At the DFT-r2SCAN level, HgZn3Te4 [P3m1] (+1.5% biaxial strain in the (11-20) plane) shows a cell volume per atom of 30.8 Å³/atom.

At the DFT-PBEsol level, anti-Ruddlesden–Popper Ca4As2O [I4/mmm] shows a lowest zone-center optical phonon frequency (negative if imaginary) of 103.7 cm^-1.

According to DFT-PBEsol, CoFe [Pm-3m] (under uniaxial strain of +2% in the [111] direction, other dimensions fixed) has a density of states N(E) averaged over approximately EF ± 0.2 eV of 0.746 states/eV per atom, a spin polarisation near the Fermi level of -63.10 %, a largest atomic spin magnetic moment of 2.717 Bohr magnetons, an energy difference ΔE with respect to the unstrained lattice of 4.885 meV atom⁻¹ and a uniaxial normal stress (compression negative) of 7.374 GPa. Measurements on unstrained CoFe (Pm-3m) find an ordered moment of 2.9 μB (for Fe, ordered alloy, neutron diffraction and magnetometer).

At the r2SCAN+rVV10 level, CaSnTi2O6 [Pmm2] (remark: doubtful: it includes the strain energy of another functional's geometry) shows a formation enthalpy of -3.05 eV per atom.

According to PET-OMat-S (machine-learned potential), PbTiO3 (lead titanate) [R3m] has a cell volume per atom of 12.9 Å³/atom. When PbTiO3 (P4mm) is measured, the volume is 12.66 Å³/atom (90 K, diffraction).

According to DFT-r2SCAN, ScNbSi [Fmmm] (+1.5% shear strain between [001] and [010]) has a density of states N(E) averaged over approximately EF ± 0.2 eV of 0.467 states/eV per atom, an energy difference ΔE with respect to the unstrained lattice of 0.969 meV atom⁻¹ and a tangential stress of 1.177 GPa.

According to PET-OMat-S (machine-learned potential), Fe2PtPd9 [P4/mmm] has a lowest zone-center optical phonon frequency (negative if imaginary) of 69.28 cm^-1.

At the WC level, Ta2WMoP4 [Pmm2] shows a calculated band gap Eg of 0.00 eV.

According to DFT-PBE, gamma-CuTi-type ZrAg has a formation enthalpy of -0.13 eV per atom.

According to DFT-PBE, In2GaAl3P6 [Cm] has a formation enthalpy of -0.44 eV per atom.

According to DFT-PBE, NaAuClBr [R3m] (remark: without LO-TO splitting) has a highest Γ-point phonon frequency of 214 cm^-1.

According to mBJ, Na2CdSe2 [Ibam] has a harmonic mean of the directional hole effective masses of 0.838 m_e.

According to DFT (LDA), Ag2PbAsI [P3m1] has a calculated band gap Eg of 0.26 eV.

At the rev-vdW-DF2 level, B3N2Sb [C2/m] shows a density of states N(E) averaged over approximately EF ± 0.4 eV of 0.101 states/eV per atom.

At the GFN1-xTB (tight binding) level, TiSi3C4 [Pmm2] shows a density of states N(E) averaged over approximately EF ± 0.2 eV of 0.474 states/eV per atom.

According to DFT-PBE, wurtzite magnesium telluride [P63mc] has a cell volume per atom of 34.4 Å³/atom. When MgTe (P63mc) is measured, the volume is 33.00 Å³/atom (diffraction).

According to PBE+rVV10L, a two-dimensional crystal of MoSSe (uniaxially strained by +3.6% along a shortest lattice vector) (remark: doubtful) has a VBM depth below vacuum of 5.27 eV.

At the MACE-MPA-0 (machine-learned potential) level, Cd4MgS3Te2 [I4mm] shows a lowest zone-center optical phonon frequency (negative if imaginary) of -117.5 cm^-1.

According to MACE-MPA-0 (machine-learned potential), W2MoSi6 [C222] (+1.6% isotropic strain within the (100) plane) (remark: without LO-TO splitting) has a highest Γ-point phonon frequency of 398 cm^-1.

According to PET-OMAD-S (machine-learned potential), GaAlN2 [P3m1] (P3m1 order with 12% unlike pairs) has a total energy with respect to the P3m1 configuration with 25% unlike-atom pairs of -0.399 meV atom⁻¹.

According to DFT-PBEsol, Co2AuCu3Sn6 [P312] (+3.6% uniaxial strain along [11-20], other dimensions held) has a density of states N(E) averaged over approximately EF ± 0.4 eV of 0.550 states/eV per atom and a uniaxial normal stress (compression negative) of 5.203 GPa.

At the SevenNet-l3i5 (machine-learned potential) level, GeTiO4 [F-43m] shows a formation enthalpy of -2.32 eV per atom.

At the HSE06@PBE level, ordered Hf0.5Zr0.5O2 [Pc] (-0.8% isotropic strain within the (001) plane) shows a calculated band gap Eg of 5.97 eV.

At the SevenNet-l3i5 (machine-learned potential) level, YSc6GaN8 [Pm] (remark: without LO-TO splitting) shows a highest Γ-point phonon frequency of 665 cm^-1.